First-principles data

crystal, symmetry, method, atomic volume [Å3/atom], measured
KNaMgO2, No. 15, r2SCAN, 15, -
CaLaZn, I4mm, r2SCAN, 31, -
Ca3Pd4In4, No. 71, r2SCAN, 22, -
CeCoO3, Cmcm, r2SCAN+U, 12, -
RbCdF3, No. 167, r2SCAN, 17, -
Co2CrGa, P4/mmm, r2SCAN, 12, Co2CrGa (Fm-3m): volume 12.23 Å³/atom (diffraction)
Ni3IrSe8, No. 164, r2SCAN+rVV10, 19, -
NiPuF6, No. 148, r2SCAN+U, 15, -
Ga3Se4, No. 215, r2SCAN+rVV10, 25, -
Sr3Pd2P4, No. 12, r2SCAN, 22, -
RhPd3Pt8, No. 1, r2SCAN, 15, -
AlTe, No. 166, r2SCAN+rVV10, 31, -